Relaxed structures from a DFT study of Co on Nb's site in Nb2O5 (C2/c)

They can include metastable forms and reference structures, such as a clean host or a free molecule. Learned potentials proposed many of the starting structures, and made any amorphous part.

A periodic cell (CoNb19O50, charge -3, net moment 3 μB), relaxed in HSE06 with forces of up to 0.13 eV/Å left:
70
Lattice="6.3972 -7.3394 0.0298 -7.8231 -2.4465 5.3619 -4.9713 -7.3394 -5.4214" pbc="T T T"
Nb -0.618 -13.54 -4.087
O -5.385 -6.852 -4.068
Nb -3.535 -11.099 -4.026
Co -3.483 -6.145 -3.92
O -1.722 -15.044 -3.386
O -1.735 -10.115 -3.42
O 2.143 -11.901 -2.807
O -4.241 -9.516 -2.832
O -0.714 -12.5 -2.587
O -7.118 -10.052 -2.614
O -0.75 -7.589 -2.59
O -3.213 -11.859 -2.071
O 3.161 -9.422 -2.006
O -3.224 -7.017 -1.959
O -6.069 -12.735 -1.401
Nb -1.499 -11.061 -1.42
Nb 2.102 -10.966 -1.35
O 0.321 -10.335 -1.373
Nb -7.82 -8.512 -1.409
Nb -4.215 -8.525 -1.362
O -6.029 -7.887 -1.364
Nb -1.477 -6.074 -1.382
Nb 2.14 -6.069 -1.315
O 0.353 -5.457 -1.349
Nb -4.346 -13.61 -1.234
O -8.805 -11.925 -0.758
O -2.388 -14.329 -0.686
O -2.451 -9.444 -0.693
O 3.954 -7.002 -0.673
O -2.448 -4.551 -0.698
O -4.932 -14.946 -0.259
O -4.938 -10.033 -0.12
O 1.472 -7.621 -0.134
O -4.947 -5.136 -0.127
O 1.457 -2.716 -0.082
O -7.845 -14.426 0.069
O -1.452 -11.95 0.119
O -7.812 -9.507 0.064
O -1.447 -7.06 0.108
O -1.464 -2.178 0.1
O -10.254 -10.223 0.55
O -3.958 -12.566 0.669
O -3.955 -7.65 0.695
O 2.393 -5.229 0.653
O -3.943 -2.764 0.703
O -6.758 -11.661 1.276
Nb -5.002 -11.05 1.343
Nb -8.637 -11.01 1.275
O -0.357 -9.222 1.346
Nb -2.157 -8.611 1.302
O -6.749 -6.774 1.328
Nb -8.574 -6.159 1.305
O -0.383 -4.329 1.321
Nb -2.185 -3.694 1.323
Nb 1.446 -8.548 1.399
Nb -4.975 -6.122 1.364
O -3.15 -10.106 1.999
O -9.47 -7.629 2.006
O -3.147 -5.228 1.993
O 0.773 -7.07 2.538
O -5.654 -9.527 2.564
O -5.62 -4.657 2.609
O -2.157 -7.597 2.778
O -8.561 -5.126 2.776
O -4.665 -7.023 3.358
O -4.659 -2.12 3.373
Nb -2.883 -10.98 4.008
O -1.078 -10.338 4.023
Nb -2.851 -6.081 4.014
Nb -5.686 -3.607 4.109

A periodic cell (CoNb19O50, charge -2, net moment 2 μB), relaxed in HSE06 with forces of up to 0.21 eV/Å left:
70
Lattice="6.3972 -7.3394 0.0298 -7.8231 -2.4465 5.3619 -4.9713 -7.3394 -5.4214" pbc="T T T"
Nb -0.564 -13.532 -4.082
O -5.231 -6.729 -4.077
Nb -3.522 -11.118 -4.031
Co -3.458 -6.056 -3.871
O -1.686 -15.029 -3.405
O -1.749 -10.133 -3.396
O 2.124 -11.867 -2.791
O -4.247 -9.534 -2.824
O -0.71 -12.503 -2.603
O -7.117 -10.063 -2.622
O -0.758 -7.583 -2.598
O -3.258 -6.961 -2.102
O -3.23 -11.918 -2.033
O 3.151 -9.409 -2
O -6.054 -12.778 -1.38
Nb -1.519 -11.057 -1.408
O 0.293 -10.341 -1.351
Nb -7.82 -8.532 -1.412
Nb -4.223 -8.515 -1.383
O -6.022 -7.886 -1.394
Nb -1.474 -6.063 -1.402
O 0.346 -5.448 -1.373
Nb 2.089 -10.934 -1.329
Nb 2.145 -6.068 -1.308
Nb -4.332 -13.616 -1.201
O -8.807 -11.928 -0.752
O -2.39 -14.345 -0.685
O -2.459 -9.443 -0.715
O 3.979 -7.001 -0.659
O -2.457 -4.549 -0.709
O -4.908 -14.963 -0.111
O -4.941 -10.018 -0.13
O 1.47 -7.602 -0.117
O -4.959 -5.127 -0.12
O 1.461 -2.737 -0.076
O -7.848 -14.426 0.068
O -1.471 -11.97 0.131
O -7.809 -9.511 0.064
O -1.48 -7.066 0.064
O -1.458 -2.18 0.102
O -10.26 -10.22 0.558
O -3.96 -12.558 0.674
O -3.955 -7.641 0.662
O 2.429 -5.243 0.672
O -3.947 -2.759 0.699
O -6.763 -11.65 1.278
Nb -8.652 -11.016 1.276
Nb -5.011 -11.038 1.332
O -0.351 -9.2 1.336
Nb -2.159 -8.613 1.3
O -6.764 -6.783 1.325
Nb -8.57 -6.159 1.286
O -0.375 -4.351 1.326
Nb -2.167 -3.708 1.316
Nb 1.46 -8.554 1.4
Nb -4.975 -6.123 1.358
O -9.59 -7.668 1.933
O -3.141 -10.11 1.993
O -3.149 -5.231 1.99
O -5.643 -9.521 2.574
O 0.767 -7.108 2.606
O -5.625 -4.662 2.612
O -2.159 -7.595 2.768
O -8.583 -5.173 2.778
O -4.662 -7.025 3.359
O -4.649 -2.126 3.37
Nb -2.889 -10.985 4.006
O -1.08 -10.358 4.015
Nb -2.86 -6.082 4.01
Nb -5.685 -3.611 4.105

A periodic cell (CoNb19O50, charge -2, net moment 4 μB), relaxed in HSE06 with forces of up to 0.16 eV/Å left:
70
Lattice="6.3972 -7.3394 0.0298 -7.8231 -2.4465 5.3619 -4.9713 -7.3394 -5.4214" pbc="T T T"
Nb -0.612 -13.544 -4.079
O -5.336 -6.818 -4.066
Nb -3.53 -11.094 -4.042
Co -3.497 -6.077 -3.993
O -1.731 -15.037 -3.392
O -1.756 -10.127 -3.407
O 2.155 -11.957 -2.805
O -4.243 -9.535 -2.823
O -0.729 -12.502 -2.594
O -7.127 -10.049 -2.628
O -0.743 -7.6 -2.586
O -3.236 -6.988 -2.075
O -3.24 -11.918 -2.024
O 3.156 -9.437 -2.012
O -6.043 -12.791 -1.363
Nb -1.494 -11.048 -1.41
Nb 2.108 -10.973 -1.362
O 0.329 -10.351 -1.383
Nb -7.817 -8.523 -1.407
Nb -4.21 -8.507 -1.384
O -6.026 -7.89 -1.379
Nb -1.472 -6.071 -1.398
Nb -4.292 -13.548 -1.254
Nb 2.142 -6.069 -1.311
O 0.352 -5.455 -1.348
O -2.393 -14.335 -0.683
O -8.818 -11.928 -0.745
O -2.451 -9.443 -0.711
O 3.951 -7.004 -0.662
O -2.446 -4.556 -0.7
O -4.888 -14.969 -0.128
O -4.935 -10.022 -0.13
O 1.459 -7.607 -0.109
O -4.944 -5.134 -0.13
O 1.446 -2.722 -0.089
O -7.845 -14.434 0.074
O -1.447 -11.947 0.119
O -7.821 -9.515 0.065
O -1.471 -7.07 0.081
O -1.467 -2.181 0.096
O -10.287 -10.192 0.582
O -3.949 -12.558 0.678
O -3.954 -7.641 0.671
O 2.407 -5.23 0.669
O -3.954 -2.773 0.676
O -6.767 -11.649 1.276
Nb -8.65 -11.008 1.279
Nb -5.008 -11.037 1.33
Nb -2.16 -8.603 1.304
O -6.744 -6.766 1.328
Nb -8.562 -6.153 1.309
O -0.378 -4.342 1.334
Nb -2.169 -3.705 1.314
O -0.353 -9.207 1.35
Nb 1.46 -8.582 1.385
Nb -4.964 -6.118 1.358
O -3.154 -10.097 1.998
O -9.478 -7.639 1.991
O -3.149 -5.222 1.999
O -5.654 -9.527 2.573
O 0.749 -7.093 2.607
O -5.631 -4.644 2.611
O -2.164 -7.589 2.777
O -8.553 -5.123 2.777
O -4.659 -7.019 3.365
O -4.658 -2.12 3.373
Nb -2.886 -10.98 4.005
O -1.084 -10.331 4.031
Nb -2.866 -6.087 4.025
Nb -5.694 -3.6 4.099

A periodic cell (CoNb19O50, charge -2, net moment 4 μB), relaxed in HSE06 with forces of up to 0.19 eV/Å left:
70
Lattice="6.3972 -7.3394 0.0298 -7.8231 -2.4465 5.3619 -4.9713 -7.3394 -5.4214" pbc="T T T"
Nb -0.621 -13.541 -4.074
O -5.341 -6.803 -4.054
Nb -3.526 -11.081 -4.048
Co -3.497 -6.058 -4.045
O -1.729 -15.038 -3.39
O -1.756 -10.128 -3.402
O 2.153 -11.948 -2.805
O -4.238 -9.536 -2.825
O -0.742 -12.492 -2.589
O -7.127 -10.054 -2.617
O -0.746 -7.602 -2.586
O -3.255 -11.925 -2.016
O 3.157 -9.441 -2.005
O -3.233 -7.002 -2.038
O -6.049 -12.788 -1.374
Nb -1.452 -11.026 -1.398
Nb 2.137 -10.986 -1.353
O 0.338 -10.346 -1.357
Nb -7.814 -8.516 -1.41
Nb -4.21 -8.509 -1.379
O -6.026 -7.888 -1.379
Nb -1.471 -6.083 -1.397
O 0.349 -5.459 -1.352
Nb -4.273 -13.496 -1.306
Nb 2.141 -6.071 -1.307
O -2.402 -14.332 -0.692
O -8.822 -11.923 -0.746
O -2.449 -9.449 -0.71
O 3.958 -7.006 -0.659
O -2.452 -4.553 -0.702
O -4.883 -14.944 -0.15
O -4.938 -10.027 -0.127
O 1.463 -7.61 -0.115
O -4.944 -5.142 -0.129
O 1.444 -2.727 -0.099
O -7.852 -14.43 0.076
O -1.453 -11.954 0.114
O -7.83 -9.507 0.067
O -1.471 -7.069 0.089
O -1.466 -2.183 0.102
O -10.287 -10.198 0.57
O -3.952 -12.556 0.685
O -3.955 -7.651 0.68
O 2.403 -5.227 0.669
O -3.95 -2.774 0.694
O -6.773 -11.65 1.277
Nb -8.641 -11.009 1.275
Nb -5.006 -11.039 1.332
O -0.357 -9.211 1.344
Nb -2.165 -8.605 1.309
O -6.752 -6.77 1.324
Nb -8.573 -6.156 1.308
O -0.375 -4.341 1.337
Nb -2.162 -3.709 1.326
Nb 1.456 -8.588 1.378
Nb -4.975 -6.125 1.361
O -3.155 -10.104 2.001
O -9.488 -7.648 1.99
O -3.146 -5.228 1.997
O -5.651 -9.531 2.579
O 0.745 -7.091 2.588
O -5.625 -4.647 2.605
O -2.166 -7.597 2.784
O -8.563 -5.137 2.781
O -4.66 -7.02 3.366
O -4.66 -2.114 3.368
Nb -2.884 -10.983 4.01
O -1.082 -10.339 4.027
Nb -2.865 -6.086 4.024
Nb -5.686 -3.599 4.091

A periodic cell (CoNb19O50, net moment 4 μB), relaxed in HSE06 with forces of up to 0.25 eV/Å left:
70
Lattice="6.3972 -7.3394 0.0298 -7.8231 -2.4465 5.3619 -4.9713 -7.3394 -5.4214" pbc="T T T"
Nb -0.614 -13.521 -4.056
Nb -3.524 -11.051 -4.105
O -5.263 -6.765 -3.989
Co -3.467 -6.217 -3.87
O -1.714 -15.001 -3.388
O -1.754 -10.121 -3.39
O 2.192 -11.96 -2.793
O -4.256 -9.534 -2.837
O -0.745 -12.468 -2.601
O -7.138 -10.051 -2.607
O -0.734 -7.594 -2.581
O -3.265 -11.879 -2.082
O -3.258 -6.985 -2.132
O 3.169 -9.437 -2.014
Nb -4.171 -13.329 -1.378
Nb -1.386 -10.952 -1.396
Nb -7.836 -8.545 -1.414
Nb -4.247 -8.536 -1.382
O -6.05 -7.899 -1.373
Nb -1.421 -6.058 -1.406
O 0.367 -5.432 -1.356
O -6.012 -12.867 -1.314
Nb 2.189 -10.986 -1.346
O 0.367 -10.321 -1.334
Nb 2.173 -6.076 -1.313
O -2.552 -14.381 -0.675
O -8.828 -11.913 -0.732
O -2.457 -9.444 -0.738
O 3.972 -6.997 -0.65
O -2.443 -4.546 -0.7
O -4.94 -10.057 -0.149
O 1.465 -7.577 -0.095
O -4.943 -5.14 -0.131
O 1.447 -2.7 -0.139
O -4.97 -15.179 0.092
O -7.833 -14.44 0.076
O -1.508 -11.987 0.062
O -7.847 -9.51 0.07
O -1.496 -7.073 0.052
O -1.455 -2.175 0.099
O -4.002 -12.615 0.649
O -10.321 -10.149 0.637
O -3.964 -7.655 0.647
O 2.445 -5.208 0.682
O -3.944 -2.756 0.688
O -6.773 -11.648 1.297
Nb -8.616 -11.014 1.291
Nb -4.998 -11.043 1.335
O -0.36 -9.202 1.322
Nb -2.168 -8.595 1.307
O -6.772 -6.769 1.298
Nb -8.58 -6.161 1.286
Nb -4.97 -6.134 1.34
O -0.363 -4.335 1.333
Nb -2.159 -3.702 1.325
Nb 1.445 -8.582 1.376
O -3.159 -10.11 1.975
O -9.569 -7.689 1.968
O -3.146 -5.22 1.999
O -5.642 -9.529 2.572
O 0.738 -7.098 2.644
O -5.642 -4.631 2.577
O -2.171 -7.59 2.777
O -8.58 -5.155 2.756
O -4.653 -7.01 3.364
O -4.664 -2.108 3.362
Nb -2.874 -10.975 4.009
O -1.077 -10.329 4.017
Nb -2.864 -6.089 4.029
Nb -5.683 -3.605 4.05

A periodic cell (CoNb19O50, charge +4), relaxed in HSE06 with forces of up to 0.17 eV/Å left:
70
Lattice="6.3972 -7.3394 0.0298 -7.8231 -2.4465 5.3619 -4.9713 -7.3394 -5.4214" pbc="T T T"
Nb -3.442 -11.014 -4.182
Nb -0.705 -13.465 -4.121
O -5.326 -6.931 -4.082
Co -3.798 -7.367 -3.578
O -1.752 -14.983 -3.424
O -1.725 -10.102 -3.436
O -4.188 -9.045 -3.048
O 2.334 -11.925 -2.91
O -0.757 -12.483 -2.651
O -0.809 -7.56 -2.664
O -7.156 -10.011 -2.646
O -3.266 -11.745 -2.135
O 3.189 -9.447 -2.061
O -3.336 -7.071 -2.003
Nb -4.143 -13.247 -1.474
Nb -1.373 -10.864 -1.479
Nb -7.928 -8.532 -1.459
O 0.435 -10.359 -1.43
Nb -1.354 -6.077 -1.381
Nb 2.212 -6.094 -1.418
O 0.375 -5.43 -1.378
O -5.996 -12.901 -1.33
O -6.117 -7.921 -1.332
Nb 2.234 -10.959 -1.206
Nb -4.432 -8.72 -1.112
O -8.839 -11.889 -0.754
O -2.436 -9.466 -0.753
O -2.612 -14.363 -0.713
O 3.949 -7.003 -0.722
O -2.422 -4.569 -0.709
O -4.99 -10.245 -0.257
O 1.462 -2.725 -0.251
O 1.451 -7.579 -0.173
O -4.931 -5.185 -0.208
O -7.837 -14.451 0.029
O -1.47 -11.952 -0.001
O -7.957 -9.524 0.049
O -1.472 -7.093 0.068
O -1.431 -2.19 0.053
O -3.933 -2.773 0.542
O -3.994 -12.622 0.594
O -10.445 -10.132 0.642
O -4 -7.724 0.551
O 2.463 -5.207 0.642
Nb -8.463 -11.031 1.229
Nb -8.461 -6.006 1.153
O -6.724 -11.706 1.344
O -0.329 -9.237 1.301
Nb -2.1 -8.614 1.287
Nb 1.443 -8.505 1.329
O -6.748 -6.788 1.258
Nb -4.944 -6.129 1.31
Nb -2.091 -3.691 1.312
Nb -4.91 -11.153 1.436
O -0.29 -4.245 1.409
O -11.044 -7.719 1.585
O -3.178 -10.127 1.92
O -9.714 -7.576 2.008
O -3.142 -5.212 1.955
O -5.674 -4.604 2.43
O -5.661 -9.517 2.463
O 0.744 -7.037 2.556
O -2.18 -7.597 2.74
O -8.545 -5.107 2.677
O -4.651 -6.999 3.289
O -4.672 -2.111 3.302
Nb -5.657 -3.659 3.928
Nb -2.809 -10.956 3.993
O -1.037 -10.313 3.997
Nb -2.84 -6.095 3.978

A periodic cell (CoNb19O50, charge -1, net moment 3 μB), relaxed in HSE06 with forces of up to 0.37 eV/Å left:
70
Lattice="6.3972 -7.3394 0.0298 -7.8231 -2.4465 5.3619 -4.9713 -7.3394 -5.4214" pbc="T T T"
Nb -0.598 -13.537 -4.059
Nb -3.524 -11.068 -4.089
O -5.294 -6.764 -4.022
Co -3.486 -6.074 -3.901
O -1.717 -15.02 -3.385
O -1.761 -10.144 -3.39
O 2.128 -11.892 -2.784
O -4.245 -9.532 -2.835
O -0.753 -12.476 -2.584
O -7.124 -10.06 -2.607
O -0.753 -7.599 -2.593
O -3.269 -6.954 -2.148
O -3.286 -11.919 -2.044
O 3.169 -9.417 -2.006
Nb -1.398 -10.982 -1.402
Nb -7.819 -8.54 -1.414
Nb -4.223 -8.508 -1.395
O -6.032 -7.89 -1.388
Nb -1.448 -6.065 -1.423
O 0.351 -5.443 -1.369
Nb -4.191 -13.393 -1.326
O -6.013 -12.866 -1.317
Nb 2.166 -10.957 -1.329
O 0.343 -10.305 -1.315
Nb 2.153 -6.076 -1.308
O -8.804 -11.939 -0.753
O -2.485 -14.366 -0.677
O -2.455 -9.442 -0.743
O -2.454 -4.542 -0.707
O 3.968 -7.001 -0.65
O -4.934 -10.034 -0.145
O 1.461 -7.586 -0.095
O -4.949 -5.127 -0.123
O 1.441 -2.736 -0.138
O -1.494 -7.069 0.043
O -4.954 -15.106 0.061
O -7.854 -14.443 0.084
O -1.496 -11.976 0.085
O -7.82 -9.509 0.066
O -1.456 -2.179 0.099
O -10.262 -10.24 0.559
O -3.956 -7.647 0.649
O -3.981 -12.592 0.668
O 2.417 -5.223 0.678
O -3.943 -2.756 0.707
O -6.765 -11.649 1.276
Nb -8.646 -11.015 1.27
Nb -5.012 -11.037 1.327
O -0.359 -9.2 1.327
Nb -2.172 -8.602 1.298
O -6.764 -6.773 1.306
Nb -8.573 -6.157 1.292
O -0.368 -4.347 1.337
Nb -2.154 -3.71 1.327
Nb 1.448 -8.58 1.388
Nb -4.975 -6.121 1.353
O -3.149 -10.106 1.983
O -9.561 -7.673 1.953
O -3.133 -5.23 1.994
O -5.646 -9.53 2.577
O -5.616 -4.652 2.593
O 0.737 -7.118 2.658
O -2.164 -7.599 2.771
O -8.575 -5.156 2.77
O -4.653 -7.026 3.364
O -4.652 -2.116 3.365
Nb -2.878 -10.975 4.012
O -1.071 -10.34 4.012
Nb -2.859 -6.107 4.029
Nb -5.68 -3.598 4.08

A periodic cell (CoNb19O50, charge -1, net moment 5 μB), relaxed in HSE06 with forces of up to 0.13 eV/Å left:
70
Lattice="6.3972 -7.3394 0.0298 -7.8231 -2.4465 5.3619 -4.9713 -7.3394 -5.4214" pbc="T T T"
Nb -0.619 -13.529 -4.066
Nb -3.517 -11.053 -4.078
O -5.294 -6.8 -4.025
Co -3.521 -6.156 -3.935
O -1.72 -15.014 -3.392
O -1.748 -10.119 -3.401
O 2.169 -11.942 -2.825
O -4.23 -9.523 -2.838
O -0.737 -12.479 -2.599
O -7.133 -10.047 -2.612
O -0.754 -7.596 -2.588
O -3.257 -11.895 -2.049
O 3.16 -9.444 -2.013
O -3.24 -7.004 -2.009
Nb -4.2 -13.392 -1.363
Nb -1.405 -10.981 -1.388
Nb 2.171 -10.999 -1.354
Nb -7.816 -8.528 -1.417
Nb -4.221 -8.525 -1.368
O -6.039 -7.885 -1.373
Nb -1.463 -6.09 -1.383
O 0.353 -5.455 -1.357
O -6.023 -12.833 -1.333
O 0.365 -10.333 -1.333
Nb 2.146 -6.072 -1.308
O -2.488 -14.363 -0.691
O -8.822 -11.92 -0.747
O -2.438 -9.451 -0.71
O -2.446 -4.55 -0.698
O 3.969 -7.004 -0.649
O -4.968 -15.026 -0.131
O -4.933 -10.04 -0.134
O 1.468 -7.596 -0.107
O -4.936 -5.149 -0.133
O 1.447 -2.714 -0.13
O -7.841 -14.436 0.085
O -1.48 -11.982 0.077
O -7.832 -9.503 0.066
O -1.462 -7.067 0.103
O -1.459 -2.186 0.096
O -10.306 -10.158 0.578
O -3.979 -12.588 0.664
O -3.956 -7.658 0.683
O 2.427 -5.216 0.68
O -3.946 -2.767 0.685
O -6.778 -11.641 1.283
Nb -8.648 -10.995 1.269
Nb -5.013 -11.046 1.339
O -0.356 -9.212 1.341
Nb -2.17 -8.605 1.323
O -6.767 -6.77 1.307
Nb -8.596 -6.175 1.304
O -0.364 -4.33 1.349
Nb -2.159 -3.71 1.329
Nb 1.452 -8.594 1.374
Nb -4.979 -6.134 1.353
O -3.154 -10.111 1.997
O -9.55 -7.671 1.98
O -3.135 -5.226 2.001
O -5.647 -9.531 2.578
O 0.748 -7.084 2.602
O -5.627 -4.637 2.582
O -2.166 -7.599 2.796
O -8.574 -5.148 2.763
O -4.659 -7.014 3.368
O -4.666 -2.104 3.358
Nb -2.881 -10.977 4.01
O -1.079 -10.338 4.019
Nb -2.866 -6.093 4.029
Nb -5.683 -3.596 4.063

A periodic cell (CoNb19O50, charge +3, net moment 5 μB), relaxed in HSE06 with forces of up to 0.23 eV/Å left:
70
Lattice="6.3972 -7.3394 0.0298 -7.8231 -2.4465 5.3619 -4.9713 -7.3394 -5.4214" pbc="T T T"
Nb -3.479 -10.989 -4.163
O -5.41 -6.897 -4.169
Nb -0.738 -13.467 -4.13
Co -3.816 -7.365 -3.667
O -1.757 -14.99 -3.413
O -1.723 -10.104 -3.448
O -4.181 -9.196 -2.995
O 2.333 -11.887 -2.917
O -0.81 -7.581 -2.681
O -0.773 -12.468 -2.641
O -7.16 -10.014 -2.642
O -3.266 -11.766 -2.126
O 3.199 -9.438 -2.044
O -3.297 -7.045 -1.939
Nb -1.355 -10.891 -1.483
Nb -7.883 -8.518 -1.451
Nb -4.134 -13.252 -1.447
O 0.449 -10.351 -1.43
Nb -1.452 -6.135 -1.363
Nb 2.14 -6.067 -1.416
O 0.32 -5.467 -1.443
O -5.987 -12.906 -1.319
O -6.077 -7.915 -1.349
Nb 2.242 -10.943 -1.213
Nb -4.348 -8.669 -1.173
O -8.825 -11.9 -0.787
O -2.592 -14.368 -0.709
O -2.415 -9.47 -0.744
O 3.921 -6.998 -0.723
O -2.428 -4.568 -0.698
O -4.951 -10.18 -0.215
O 1.439 -7.566 -0.16
O -4.92 -5.183 -0.214
O 1.452 -2.692 -0.23
O -7.872 -14.426 0.047
O -1.456 -11.944 0.005
O -7.912 -9.519 0.045
O -1.437 -7.091 0.121
O -1.44 -2.183 0.066
O -10.389 -10.231 0.546
O -3.97 -12.608 0.596
O -3.956 -7.726 0.606
O 2.414 -5.191 0.62
O -3.94 -2.768 0.554
Nb -8.481 -11.036 1.215
O -6.746 -6.793 1.246
Nb -8.459 -5.998 1.184
O -6.72 -11.724 1.304
O -0.325 -9.251 1.313
Nb -2.115 -8.632 1.315
Nb 1.427 -8.505 1.341
Nb -4.935 -6.144 1.294
Nb -2.104 -3.692 1.312
Nb -4.941 -11.118 1.41
O -0.312 -4.268 1.389
O -11.032 -7.657 1.565
O -3.162 -10.132 1.951
O -9.706 -7.534 2.009
O -3.128 -5.224 1.954
O -5.65 -4.63 2.419
O -5.665 -9.541 2.479
O 0.746 -7.052 2.578
O -8.524 -5.093 2.696
O -2.166 -7.621 2.776
O -4.665 -7.009 3.293
O -4.665 -2.11 3.307
Nb -5.66 -3.645 3.903
Nb -2.832 -10.93 4.013
O -1.039 -10.309 3.974
Nb -2.845 -6.1 3.977

A periodic cell (CoNb19O50, charge +6), relaxed in HSE06 with forces of up to 0.32 eV/Å left:
70
Lattice="6.3972 -7.3394 0.0298 -7.8231 -2.4465 5.3619 -4.9713 -7.3394 -5.4214" pbc="T T T"
Nb -3.417 -11.065 -4.2
O -5.353 -7.045 -4.206
Nb -0.712 -13.471 -4.127
Co -3.951 -7.722 -3.689
O -1.719 -10.077 -3.465
O -1.757 -14.975 -3.389
O 2.362 -12.2 -3.063
O -4.235 -9.244 -3.011
O -0.718 -12.465 -2.681
O -0.861 -7.508 -2.686
O -7.125 -10.008 -2.61
O -3.477 -7.083 -2.181
O -3.213 -11.704 -2.137
O 3.133 -9.602 -2.127
Nb -1.318 -10.745 -1.575
O 0.485 -10.334 -1.476
Nb -7.925 -8.49 -1.475
Nb -4.146 -13.127 -1.429
Nb 2.215 -6.123 -1.413
O -6.002 -12.842 -1.325
O -6.11 -7.913 -1.341
Nb -1.355 -6.132 -1.338
O 0.361 -5.474 -1.331
Nb -4.435 -8.678 -1.02
Nb 2.252 -10.882 -0.906
O -2.41 -9.422 -0.769
O 3.925 -7.071 -0.755
O -2.571 -14.279 -0.711
O -8.85 -11.878 -0.749
O -2.461 -4.599 -0.694
O -4.99 -10.234 -0.248
O -4.934 -5.199 -0.222
O 1.459 -2.726 -0.233
O 1.437 -7.586 -0.147
O -7.81 -14.479 0.026
O -1.351 -11.817 -0.005
O -7.981 -9.473 0.058
O -1.448 -7.11 0.116
O -1.475 -2.272 0.051
O -3.974 -12.587 0.555
O -10.503 -10.125 0.616
O -3.976 -7.723 0.586
O 2.495 -5.249 0.621
O -3.984 -2.741 0.679
Nb -8.311 -5.859 1.018
Nb -8.452 -10.974 1.179
O -6.702 -6.798 1.249
O -6.751 -11.711 1.319
Nb -2.097 -8.648 1.334
O -0.341 -9.267 1.354
Nb 1.349 -8.363 1.437
Nb -4.921 -6.104 1.356
O -0.247 -4.335 1.444
Nb -2.003 -3.711 1.379
O -4.541 -14.699 1.504
Nb -4.945 -11.132 1.469
O -3.202 -10.153 1.951
O -9.744 -7.476 1.972
O -3.129 -5.213 1.974
O -5.672 -4.599 2.42
O -5.688 -9.551 2.457
O 0.709 -6.973 2.592
O -8.57 -5.14 2.642
O -2.173 -7.603 2.767
O -4.659 -7.012 3.295
O -4.686 -2.08 3.339
Nb -5.65 -3.651 3.928
Nb -2.804 -11.021 3.974
O -1.062 -10.365 3.991
Nb -2.831 -6.103 3.989

A periodic cell (CoNb19O50, charge +5, net moment 5 μB), relaxed in HSE06 with forces of up to 0.12 eV/Å left:
70
Lattice="6.3972 -7.3394 0.0298 -7.8231 -2.4465 5.3619 -4.9713 -7.3394 -5.4214" pbc="T T T"
Nb -3.432 -11.058 -4.21
O -5.45 -6.956 -4.243
Nb -0.739 -13.461 -4.148
Co -3.908 -7.457 -3.645
O -1.765 -14.989 -3.39
O -1.798 -10.051 -3.438
O 2.306 -11.955 -3.122
O -4.153 -9.306 -3.012
O -0.756 -12.445 -2.681
O -0.809 -7.569 -2.699
O -7.131 -10.011 -2.635
O -3.237 -11.759 -2.145
O 3.178 -9.511 -2.075
O -3.315 -7.111 -1.977
Nb -1.344 -10.862 -1.49
O 0.471 -10.373 -1.461
Nb -7.907 -8.51 -1.457
Nb 2.159 -6.09 -1.452
Nb -4.139 -13.186 -1.417
O -6.038 -7.953 -1.408
Nb -1.436 -6.161 -1.367
O 0.31 -5.49 -1.413
O -5.988 -12.868 -1.32
Nb 2.265 -10.855 -1.003
Nb -4.353 -8.587 -0.954
O -8.829 -11.891 -0.781
O 3.898 -7.03 -0.762
O -2.582 -14.352 -0.719
O -2.416 -9.464 -0.723
O -2.462 -4.581 -0.697
O -4.917 -5.212 -0.258
O -4.954 -10.205 -0.226
O 1.424 -7.581 -0.173
O 1.472 -2.68 -0.237
O -7.866 -14.434 0.034
O -1.429 -11.93 -0.005
O -7.937 -9.505 0.056
O -1.459 -7.117 0.121
O -1.462 -2.222 0.062
O -3.958 -12.603 0.579
O -10.426 -10.261 0.559
O 2.431 -5.239 0.584
O -3.974 -2.747 0.629
O -3.983 -7.728 0.672
Nb -8.427 -11.029 1.195
O -6.729 -6.801 1.244
Nb -8.416 -5.968 1.163
O -6.71 -11.758 1.314
Nb -2.059 -8.656 1.349
Nb -4.958 -6.051 1.338
Nb -2.045 -3.707 1.341
Nb -4.924 -11.116 1.419
O -0.306 -9.287 1.354
Nb 1.387 -8.37 1.403
O -0.273 -4.295 1.407
O -11.002 -7.557 1.488
O -3.172 -10.14 1.966
O -9.71 -7.471 2.026
O -3.137 -5.209 1.957
O -5.69 -9.545 2.436
O -5.691 -4.579 2.371
O 0.701 -7.009 2.586
O -8.507 -5.075 2.687
O -2.15 -7.611 2.783
O -4.677 -6.998 3.284
O -4.659 -2.097 3.341
Nb -5.662 -3.633 3.899
Nb -2.817 -10.951 4.007
O -1.036 -10.308 3.991
Nb -2.838 -6.1 3.975
